DFT results

Crystal  Symmetry  Case  Functional  Remark  Result  experiment
chalcostibite CuSbS2  -  (100)-oriented surface, 12.0 Å slab  PET-OMat-S (machine-learned potential)  -  surface formation energy 0.37 J m-2  -
Ga5PAs4  Cm  neutral Ga-on-As antisite (site 1 of 2), 30-atom cell  r²SCAN  -  average outward breathing displacement of the defect's nearest neighbours -0.019 Å; largest atomic shift in the host crystal 0.063 Å  -
orthorhombic GaAlAs2 (gallium aluminum arsenide)  Pmc2_1, orthorhombic  (010)-oriented surface, 6.9 Å slab  PBEsol+D3(BJ)  -  ionization energy 5.18 eV  -
NbSe2  P63/mmc  sheet, 3 layers  LDA  -  work function φ 5.83 eV  NbSe2 (P63/mmc): work function = 5.9 eV
NiPS3  -  two-dimensional structure  HSE06  not the ground state  magnetization M 0.40 μB/atom  -
cubic intermetallic LiPtGa2  Fm-3m, cubic  substitutional tin on the gallium site, 1 in every 16 substituted  AM05  doubtful: it includes the strain energy of another functional's geometry  substitution energy 0.59 eV  -
ZnGeN2  P21/c  (010) surface, 6.4 Å film  r²SCAN  -  conduction band minimum below the vacuum level 4.21 eV  -
CdI2-type HfSe2  -  two-dimensional structure, 1L  LDA  -  conduction band minimum below the vacuum level 5.25 eV  -